Compound & Space group & Method & Atomic volume [Å^3/atom] & experimental value \\
\hline
RbCu$_{2}$VS$_{4}$ & Ama2 & r²SCANh & 23.0 & volume 22.71 Å³/atom (293 K, diffraction) \\
CsLu7S11 & Cmce & revPBE & 26.4 & volume 25.13 Å³/atom (293 K, diffraction) \\
alpha-copper indium selenide & - & DFT-PBE & 25.4 & volume 24.29 Å³/atom (diffraction) \\
ScSI & Pmmn & vdW-DF-cx & 28.8 & - \\
triclinic CuWO4 & P-1 & DFT-PBEsol & 11.1 & volume 11.10 Å³/atom (diffraction) \\
Ga$_{2}$SnGeS$_{6}$ & Fdd2 & r²SCAN+D3 & 23.7 & volume 23.79 Å³/atom (298 K, diffraction) \\
rhombohedral titanous fluoride & - & DFT (r2SCAN) & 14.3 & volume 14.53 Å³/atom (diffraction) \\
cobalt gallate & Imma & HSEsol & 10.0 & - \\